First-principles data

Calculations on the fifth intermediate in the aqueous cleavage of the Si-N bond of Si(NH2)2F-NHSiH3 (a cluster model of silicon nitride) by HF (3 further explicit waters, etchant at 1 mol/L, associative path; at this point: adduct) with B3LYP-D4/C-PCM yield a Si-N distance (bond to the leaving group) of 1.982 Å, a Si-O distance (new bond) of 1.748 Å and an angle between the new bond and the bond to the leaving group of 92 degrees.
Calculations on Au on Ge's site in diamond-cubic Ge (Fd-3m) (net spin 1 μB at charge 0 and 0 μB at charge -1) with DD-r²SCAN (remark: the spin is unsure; such barriers missed their lab check, and real ones can be far lower) yield a Marcus capture barrier (electron capture at charge 0) of 1.00 eV and a Marcus capture barrier (hole capture at charge -1) of 0.22 eV.
Calculations on O vacancy decorated with 2 H atoms near the amorphous HfO2/amorphous In3GaZn2O8 interface (0.5 Å into the amorphous In3GaZn2O8 from interface 2) with TASK (remark: one site in one model; one charge is only metastable; the glass itself may hold the carrier; the same calculation in HSE06 missed its lab check) yield a transition level above valence band of amorphous In3GaZn2O8 (+2/0) of 2.44 eV.
With HSE06 on r²SCAN+rVV10 geometries, we obtain for wurtzite Al0.75Sc0.25N with B on 12.5% of the cation sites (stress-free, one quasi-random Al30Sc12B6N48 cell, uniform polarization reversal through the layered hexagonal structure) (remark: not checked against measurements) a switching barrier of 182.8 meV per formula unit.
With r²SCAN molecular dynamics, we obtain for the recoil ejection of Cl from the surface of Si0.5Ge0.5(100)-(2×1), with one H on each dimer atom, then modified (added HCl: 0.8 per nm²) (kick along the outward normal to the Cl atom, which has 1 Cl-Si bond to the surface and is outermost, 1.22 nm² cell at 0 K, one trajectory after a recoil of 4.99 eV) a magnetic moment within the Cl's atomic spheres (at 10.19 fs) of 0.00 μB, a magnetic moment within the Cl's atomic spheres (at 22.48 fs) of 0.00 μB, a magnetic moment within the Cl's atomic spheres (at 35.68 fs) of 0.00 μB, a magnetic moment within the Cl's atomic spheres (at 53.28 fs) of 0.30 μB and a magnetic moment within the Cl's atomic spheres (at 77.48 fs) of 0.43 μB.
Calculations on rutile TiO2 with 2 Al for Ti and 1 O vacancy in 16 formula units (lowest arrangement found, (001) film clamped to the lattice of RuO2, space group Fmm2, the ideal rutile cell's axes a ≤ b, single domain at 0 K and fixed strain) with r²SCAN+rVV10 with PBEsol's Born charges and ε∞ (remark: this method missed its lab check; the rutile cell can't hold a distortion that may lower it; functionals disagree over twofold along one direction; functionals disagree on whether it's polar; the cell is polar, so this may be a frozen ferroelectric's response; undoped rutile TiO2 comes out much too soft) yield a mean static permittivity of 153, a static permittivity normal to the film of 323, a static permittivity along a of 67.3, a static permittivity along b of 67.3 and a static permittivity along c of 323.
With PBEsol + non-self-consistent spin-orbit coupling on rescaled r²SCAN geometries, we obtain for a free-standing 0.84 nm thick (111) film of PtAl (P213) (12 atomic layers, unlike faces with the top one Pt-terminated and cut 0.87 Å above the next Al layer, 300 K, current along [10-1]) (remark: not checked against measurements) a ballistic conductance per width of 2.78 G₀/nm, a ballistic conductance per cross-sectional area of 0.255 ×10¹⁵ S/m², a ratio to the bulk's ballistic conductance per area of 1.28 and a ratio to the bulk's conductivity (at the same constant relaxation time) of 0.745.
Calculations on a Zn atom (neighbours O at 1.87, 1.94, 2.00 and 2.11 Å; nearest metal Ga at 2.88 Å) in low-density non-crystalline InGaZnO4 (mass density 4.75 g/cm³) (defect-free, quenched sample 3) with r²SCAN ΔSCF (remark: not checked against measurements; a learned potential made the glass) yield a core-level Zn 2p binding-energy shift (relative to its element's mean in the defect-free film) of -0.03 eV.
With hybrid DFT (HSE06), we obtain for V_O–H complex near the a-Al2O3/a-InGa3Zn2O8 interface (0.3 Å into the amorphous InGa3Zn2O8 from interface 1) (remark: one site in one model) a net spin moment (charge state +1) of 0.00 μB, a length of the H atom's shortest bond, to Ga (charge state +1) of 1.622 Å and an intrinsic atomic orbital (IAO) charge of the H atom (charge state +1) of -0.30 e.
Calculations on *CH2C(C)CH2 → *CH2C(C)CH + *H over Mo(111) with rev-vdW-DF2 yield a C-H distance in the transition state (breaking bond) of 1.56 Å, a magnitude of the transition state's imaginary frequency (rigid slab) of 1080 cm-1, a net Bader charge on the adsorbate in the transition state of -1.74 e and a zero-point correction to the forward barrier of -0.14 eV.
Calculations on a Li substitutional in cubic diamond (carbon) (neutral, 3 unpaired electrons, 1e20 defects/cm³, 300 K, relaxation-time approximation) with r²SCAN + T-matrix and Boltzmann transport (remark: this method missed its lab check; leaves out scattering by the defect's spin or reorientation; rough, as an atom is too loosely held to be harmonic) yield a phonon frequency (below which 50% of the heat is carried) of 12 THz and a phonon mean free path (below which 50% of the heat is carried) of 180 nm.
With DFT (r2SCAN), we obtain for an In atom (with a share of the trapped electrons; neighbours O at 2.13, 2.15 and 2.36 Å; nearest metal Ga at 2.79 Å; 1.96 Å from the defect) at an O vacancy holding one H (charge -1; as H on metal; the missing O was bonded to 2 In and 1 Ga; nearest metals Ga at 1.5 Å, In at 2.0 Å, In at 2.4 Å, Ga at 3.0 Å and Ga at 3.4 Å) in indium gallium oxide (amorphous, 1 In per 2 Ga) (remark: a learned potential made the glass; metals trap two of the electrons, and in HSE06 such forms are almost never as stable as charge +1) a gain of s electrons in the atom's sphere (relative to the same atom without the defect) of 0.21.
Calculations on a shorted capacitor of wurtzite Al0.67Sc0.33N (0001) on Ti-ended TiN(111) and under Ru(0001) (8 cation planes thick, ordered alloy with zigzag chains of the rarer cation, rock-salt TiN and hcp Ru strained to fit the film, abrupt single-domain model, polarized toward the top interface) with r²SCAN+rVV10 (remark: the same calculation in HSE06 missed its lab check; the bottom electrode is strained by up to 5.6%) yield an electron barrier (interface that the polarization points away from) of 0.69 eV, an electron barrier (interface that the polarization points toward) of 1.63 eV, a hole barrier (interface that the polarization points away from) of 2.67 eV and a hole barrier (interface that the polarization points toward) of 1.73 eV.
Calculations on the H3PO4-aided aqueous reaction of water with the SiO2 model cluster Si(OH)F2-OSi(OH)3 that breaks the Si–O bond (3 further explicit waters, etchant at 1 mol/L, associative path) with r²SCAN-D4/SMD//B3LYP-D4 (remark: this method missed its lab check; the change with temperature is unreliable) yield a log10 of the Eyring rate per bond in s⁻¹ (80 °C, 1 mol/L of etchant) of 4.2 and a log10 of the Eyring rate per bond in s⁻¹ (160 °C, 1 mol/L of etchant) of 3.5.
Calculations on cleavage of the MnOCl–O bond in gas-phase MnO2Cl with B2GP-PLYP-D3(BJ)//ωB97X-D3(BJ) (remark: not checked against measurements; a ground state's spin is unsure; spin-contaminated) yield a bond dissociation energy at 0 K of 3.98 eV.
Calculations on LaAu (Cmcm) (axes a < c < b) with DFT (r2SCAN) yield a lattice constant a of 3.994 Å, a lattice constant b of 11.546 Å and a lattice constant c of 4.812 Å. Experimentally, it has a = 3.95, b = 11.2, c = 4.78 Å (on the paper's own axes).
With hybrid DFT (HSE06), we obtain for interstitial H in amorphous Ga-Zn oxide (Ga:Zn = 1:1) (mean over samples, Fermi level at the conduction band minimum, against ½H2) (remark: a learned potential made the glass; not checked against measurements) a formation energy at the most stable site (charge +1) of -0.42 eV and a formation energy at the most stable site (charge -1, counting only the hydride at -1) of 0.05 eV.
Calculations on an O atom (neighbours Zn at 1.93 Å (which has 4 O), Zn at 1.96 Å (4 O), In at 2.05 Å (4 O); 3.01 Å from the defect) with the most spin in its sphere at an O vacancy (charge +1; the missing O was bonded to 1 In and 2 Zn; nearest metals Zn at 1.9 Å, Zn at 1.9 Å, In at 2.1 Å, Zn at 3.3 Å and Zn at 3.4 Å) in indium zinc oxide (amorphous, 1 In per 2 Zn) with LAK on r²SCAN geometries (remark: not checked against measurements; a learned potential made the glass; this form is never the stable one in HSE06) yield an isotropic ¹⁷O hyperfine coupling of -55.0 MHz, a principal ¹⁷O hyperfine value (smallest in size) of -40.7 MHz, a principal ¹⁷O hyperfine value (middle in size) of -41.2 MHz and a principal ¹⁷O hyperfine value (largest in size) of -83.0 MHz.
With r²SCAN+rVV10, we obtain for Os substituting for W in free-standing monolayer 2H-WSe2 (remark: not checked against measurements) a formation energy when neutral (from hcp Os and bcc W) of 2.65 eV.
With r²SCAN+rVV10, we obtain for K on free-standing graphene with an O_4 divacancy (O substituting rim carbons) (where it lands, in a periodic sheet of 70 atoms) a work function (on the atom's side) of 2.75 eV.
With LAK ΔSCF on r²SCAN geometries, we obtain for a Zn atom (neighbours O at 1.93, 1.94, 1.95 and 1.99 Å; nearest metal Zn at 2.73 Å) in amorphous In-Ga-Zn oxide (In:Ga:Zn = 2:1:1) (defect-free, quenched sample 1) (remark: not checked against measurements; a learned potential made the glass) a core-level Zn 2p binding-energy shift (relative to its element's mean in the defect-free film) of -0.37 eV.
With PBEsol on HSE06 geometries, we obtain for the complex formed by a Si monovacancy and H at an interstitial site in 4H-silicon carbide (P6_3mc) (4H polytype, charge 0, spin 3/2, on the hexagonal site of Si, about C3v symmetry) (remark: a state with opposed spins is lower; not HSE06's ground state) a net spin on all the C atoms of 2.69 electrons, a net spin on all the H atoms of 0.09 electrons and a net spin on all the Si atoms of 0.22 electrons.
Calculations on a Zn atom (bonded to 3 O at 1.97 to 2.09 Å and 1 C at 2.04 Å; bonded to the added C; 3.8 Å into the amorphous InGaZn4O7 from the interface) at C on O's site with added H (charge 0; spin moment 1 μB; 1.4 Å into the amorphous InGaZn4O7 from the interface) in a stack of a-Al2O3/a-InGaZn4O7 stack with PBEsol ΔSCF on HSE06 geometries (remark: atoms' shifts narrowly missed their lab check; one small model of the interface; includes a wider rearrangement of the stack; a lower structure may be missing) yield an initial-state part of the Zn 2p shift (relative to the mean line inside the amorphous InGaZn4O7 without the defect) of 0.31 eV and a final-state (screening) part of the Zn 2p shift (relative to the mean line inside the amorphous InGaZn4O7 without the defect) of -0.41 eV.
Calculations on Al substituting for Si in quartz (silicon dioxide) (P3_221) (in its lowest form at each charge) with DD-r²SCAN (remark: not checked against measurements) yield a lowest principal value of the elastic dipole (positive if it expands the crystal) (charge -1, Fermi level at the valence band top) of 0.9 eV, a middle principal value of the elastic dipole (positive if it expands the crystal) (charge -1, Fermi level at the valence band top) of 1.5 eV and a highest principal value of the elastic dipole (positive if it expands the crystal) (charge -1, Fermi level at the valence band top) of 4.2 eV.
With RPBE//rev-vdW-DF2, we obtain for the deposition reaction Co(CO)4 + Si2H6 → CoSi2 + 4 CO + 3 H2 (solid CoSi2, all other species gaseous) (remark: this method missed its lab check, putting depositions too far uphill) an electronic reaction energy of 0.82 eV, a reaction free energy with each gas at 1 bar (200 °C) of -2.23 eV, a reaction free energy with each gas at 1 bar (300 °C) of -2.80 eV and a reaction free energy with each gas at 1 bar (400 °C) of -3.37 eV.
Calculations on the elementary step SiH2N(CH3)2* + * → SiHN(CH3)2* + H* on tetragonal WSi2(112) with Si termination with r²SCAN+rVV10//rev-vdW-DF2 (remark: the same calculation in rev-vdW-DF2 missed its lab check) yield an activation barrier from the adsorbed reactant of 0.51 eV.
Calculations on aqueous Si–N hydrolysis of the Si(NH2)3-NHSi(NH2)3 cluster model of SiN_x with water as the attacking species (3 further explicit waters, in pure water, associative path) with ωB97M-V/C-PCM//B3LYP-D4 (remark: this method missed its lab check; ωB97M-V's Si-N barriers are far below those from measured etch rates) yield a Gibbs energy barrier at 25 °C (largest rise from the reactants or any minimum reached first) of 76.1 kJ/mol and a log10 of the Eyring rate per bond in s⁻¹ (25 °C, in pure water) of -0.5.
With rev-vdW-DF2//r²SCAN+rVV10, we obtain for the ligand transfer F* + HI → I* + HF, which hands I to a top Zr atom (originally bonded to 6 F) on β-ZrF4 (100) facet (1.54 nm² cell) (remark: not checked against measurements) an adsorption energy before reaction (negative if bound) of -0.43 eV, a reaction energy (from the separated reactants to the separated products) of 0.41 eV, a reaction energy (from the separated reactants to the adsorbed products, before desorption) of 0.04 eV and a desorption energy of the gaseous product of 0.37 eV.
With ωB97M-V//ωB97X-D3(BJ), we obtain for gaseous NiF(acac) (name: (acetylacetonato)fluoronickel) (remark: the singlet is spin-contaminated, so the true gap may differ much) an electronic energy of the singlet relative to the triplet of 0.42 eV.
With RPBE on rescaled r²SCAN geometries, we obtain for an isolated 1.86 nm thick (111) slab of copper (Fm-3m) (9 atomic layers, with 9 N atoms/nm² adsorbed in an ordered layer on the top face) (remark: not checked against measurements) an adsorption energy per N atom (against ½ N2, negative if bound, without zero-point energy) of 2.21 eV.
With harmonic transition-state theory on optB88-vdW//rev-vdW-DF2, we obtain for the reaction CHOH* → HCO* + H* on Si-terminated hexagonal MoSi2(10-11) (remark: the same calculation in rev-vdW-DF2 missed its lab check on barriers) a log10 of the forward rate constant in s⁻¹ (200 °C) of 6.3, a log10 of the forward rate constant in s⁻¹ (300 °C) of 7.4, a log10 of the forward rate constant in s⁻¹ (400 °C) of 8.1 and a log10 of the backward rate constant in s⁻¹ (300 °C, per site at unit coverages) of -0.9.
With transition-state theory on r²SCAN+rVV10, we obtain for WCl5 adsorbed on a full inhibitor layer of acetylacetone (enol) (bound by Hacac + NH2* → C5H7O2* + NH3; 3.4 per nm²) on amorphous Si3N4 with 4.3 NH2 and 4.3 NH per nm² (1.16 nm² cell) (remark: not checked against measurements; one patch of a glass that a learned potential made; the slab has a lower form; with estimated vibrations) a Arrhenius activation energy of molecular desorption (400 °C) of 1.69 eV, a log10 of the prefactor of molecular desorption in s⁻¹ (400 °C) of 19.0, a log10 of the rate constant of molecular desorption in s⁻¹ (250 °C) of 2.7, a log10 of the rate constant of molecular desorption in s⁻¹ (400 °C) of 6.3 and a log10 of the rate constant of molecular desorption in s⁻¹ (550 °C) of 8.6.